Simulation summary

Crystal	Symmetry	Theory	Modulus of rigidity [GPa]	Young modulus [GPa]	measured
GeVO4	I41md	r²SCAN	140	356	-
CaGeO3 perovskite	Pnma	r2SCAN+rVV10	118	297	shear modulus 109.5 GPa (ultrasonic interferometry with synchrotron X-rays)
InSbSe4	P2/m	r2SCAN+rVV10	18	45	-
CaZnSe2	Pmn21	r2SCAN+rVV10	29	72	-
dolomite-type SrMg(CO3)2	-	r²SCAN	38	100	-
NiBe2	I4/mmm	r²SCAN	126	302	-
PrAl3(BO3)4 (praseodymium aluminium borate)	R32	r²SCAN	86	226	-
Cu2ZnSiSe4	I-42m	r2SCAN+rVV10	31	82	-